Simulation summary

With PW91, we obtain for W3MoGe2Si6 [C2/m] a density of states within about 0.4 eV of the Fermi energy of 0.154 states/eV per atom.
Calculations on GeSn2C3 [C2/m] with PBEsol yield a density of states within about 0.4 eV of the Fermi energy of 0.300 states/eV per atom.
Calculations on CoNi3Si8 [Cmmm] (+4.5% strain along the [010] axis, no transverse cell relaxation) with LDA yield a density of states within about 0.4 eV of the Fermi energy of 0.235 states/eV per atom.
With PBEsol, we obtain for ZrIrSi [Pnma] a density of states within about 0.4 eV of the Fermi energy of 0.531 states/eV per atom.
With r²SCAN, we obtain for Fe9Pt2Pd [P4/mmm] a density of states within about 0.4 eV of the Fermi energy of 0.875 states/eV per atom, a spin polarization ratio near the Fermi energy of -71.59 % and a maximum atom-resolved spin moment of 3.073 Bohr magnetons.
Calculations on NbMoCSi [P3m1] (P3m1 configuration, 14% heteroatomic pairs) with rSCAN yield a density of states within about 0.4 eV of the Fermi energy of 0.580 states/eV per atom.
Calculations on HfTiTa2O8 [C222] with vdW-DF-cx (remark: doubtful) yield a density of states within about 0.4 eV of the Fermi energy of 0.434 states/eV per atom and a spin polarization ratio near the Fermi energy of 62.75 %.
Calculations on RuIr2NbO8 [Cmmm] with r²SCAN yield a density of states within about 0.4 eV of the Fermi energy of 0.375 states/eV per atom.
Calculations on FeCoSi4 [P4/mmm] with PBE yield a density of states within about 0.4 eV of the Fermi energy of 0.602 states/eV per atom and a configurational energy (R-3m ordering taken as zero) of 4.241 meV/atom.
With optB88-vdW+U, we obtain for EuBi3 [P4/mmm] (remark: doubtful) a density of states within about 0.4 eV of the Fermi energy of 0.539 states/eV per atom.
With PBE, we obtain for Fe2ScIn3S8 [R-3m] a density of states within about 0.4 eV of the Fermi energy of 0.387 states/eV per atom, a spin polarization ratio near the Fermi energy of -97.57 % and a maximum atom-resolved spin moment of 3.267 Bohr magnetons.
With PBE, we obtain for Ti8Si7Ge [P2/m] ([100] axis strained uniaxially by +2.4%) a density of states within about 0.4 eV of the Fermi energy of 0.599 states/eV per atom and an applied uniaxial stress (σ > 0 for tension) of 0.805 GPa.
Calculations on Pd5CuSn6 [P-3m1] (on the lattice of Au5CuSn6) with PBEsol yield a density of states within about 0.4 eV of the Fermi energy of 0.495 states/eV per atom.
Calculations on MgMnCo2Ag2 [P2_1/m] with PBEsol yield a density of states within about 0.4 eV of the Fermi energy of 0.950 states/eV per atom, a spin polarization ratio near the Fermi energy of -17.80 % and a maximum atom-resolved spin moment of 2.705 Bohr magnetons.
Calculations on Ti3Mo3Al2C4 [P3m1] (under 10 GPa pressure) with r²SCAN yield a density of states within about 0.4 eV of the Fermi energy of 0.382 states/eV per atom.
With r²SCAN, we obtain for Fe4O5 [Cmcm] (remark: not the ground state; doubtful: the average over energy may be far from the value at the Fermi level itself, and can even change the other way) a density of states within about 0.4 eV of the Fermi energy of 0.341 states/eV per atom and a spin polarization ratio near the Fermi energy of -97.40 %.
With LDA, we obtain for perovskite lanthanum vanadite [Pnma] a density of states within about 0.4 eV of the Fermi energy of 0.549 states/eV per atom, a spin polarization ratio near the Fermi energy of 78.52 % and a maximum atom-resolved spin moment of 1.401 Bohr magnetons. When LaVO3 (Pnma) is measured, the ordered moment is 1.2 μB (for V).
Calculations on Mo3CrN4 [C2/m] (at 15 GPa) with r²SCAN yield a density of states within about 0.4 eV of the Fermi energy of 0.402 states/eV per atom and a maximum atom-resolved spin moment of 1.903 Bohr magnetons.
Calculations on Hf3Mo2CrN6 [P3m1] with PW91 (remark: not the ground state) yield a density of states within about 0.4 eV of the Fermi energy of 0.392 states/eV per atom, a spin polarization ratio near the Fermi energy of 5.77 % and a maximum atom-resolved spin moment of 2.135 Bohr magnetons.
With r2SCAN+rVV10, we obtain for Pt3NiSi4 [Pmc2_1] a density of states within about 0.4 eV of the Fermi energy of 0.257 states/eV per atom.
With PBE, we obtain for Co2FeAl [Cmmm] (Cmmm configuration, 67% heteroatomic pairs) a density of states within about 0.4 eV of the Fermi energy of 0.441 states/eV per atom, a spin polarization ratio near the Fermi energy of -0.30 % and a maximum atom-resolved spin moment of 2.735 Bohr magnetons. As measured, CoFe0.5Al0.5 (Pm-3m) has an ordered moment of 2.68 μB (film, 10 nm, for Fe, 300 K, XMCD sum rules).
With PBE, we obtain for Fe9Pt2Ni [P4/mmm] (remark: doubtful) a density of states within about 0.4 eV of the Fermi energy of 0.939 states/eV per atom.
Calculations on Li3FeN2 [Ibam] (at 4 GPa) with PBE yield a density of states within about 0.4 eV of the Fermi energy of 0.342 states/eV per atom, a spin polarization ratio near the Fermi energy of -38.78 % and a maximum atom-resolved spin moment of 0.707 Bohr magnetons.
Calculations on GaVTe4 [P2/m] ([001] axis strained uniaxially by -1.5%) with PBE yield a density of states within about 0.4 eV of the Fermi energy of 0.605 states/eV per atom and a maximum atom-resolved spin moment of 1.178 Bohr magnetons.
Calculations on PdIr2GeSi2 [P4mm] (under 4 GPa pressure) with r²SCAN yield a density of states within about 0.4 eV of the Fermi energy of 0.445 states/eV per atom.
With PBE+D3(BJ), we obtain for InB7P8 [Imm2] a density of states within about 0.4 eV of the Fermi energy of 0.061 states/eV per atom.
Calculations on Fe [Im-3m] (spins alternating (001) planes) with RPBE yield a density of states within about 0.4 eV of the Fermi energy of 2.474 states/eV per atom and a maximum atom-resolved spin moment of 0.714 Bohr magnetons. In experiments on Fe (Im-3m), the ordered moment is 2.2 μB (for Fe, polarized neutron diffraction).
Calculations on WRuN2 [Cc] with r²SCAN yield a density of states within about 0.4 eV of the Fermi energy of 0.363 states/eV per atom.
Calculations on InNbC2 [P3m1] (P3m1 configuration, 38% heteroatomic pairs) with PBE yield a density of states within about 0.4 eV of the Fermi energy of 0.173 states/eV per atom.
With PBE, we obtain for Nb2WMoO8 [C2/m] a density of states within about 0.4 eV of the Fermi energy of 0.454 states/eV per atom, a spin polarization ratio near the Fermi energy of -3.52 % and a maximum atom-resolved spin moment of 0.496 Bohr magnetons.
With r²SCAN, we obtain for Ti4Co7Ge6 [Im-3m] (lattice fixed to that of Zr4Co7Ge6) a density of states within about 0.4 eV of the Fermi energy of 0.640 states/eV per atom.
With PBEsol, we obtain for thiospinel CuTi2S4 [Fd-3m] ((001) plane strained biaxially by +2%) (remark: doubtful) a density of states within about 0.4 eV of the Fermi energy of 0.480 states/eV per atom.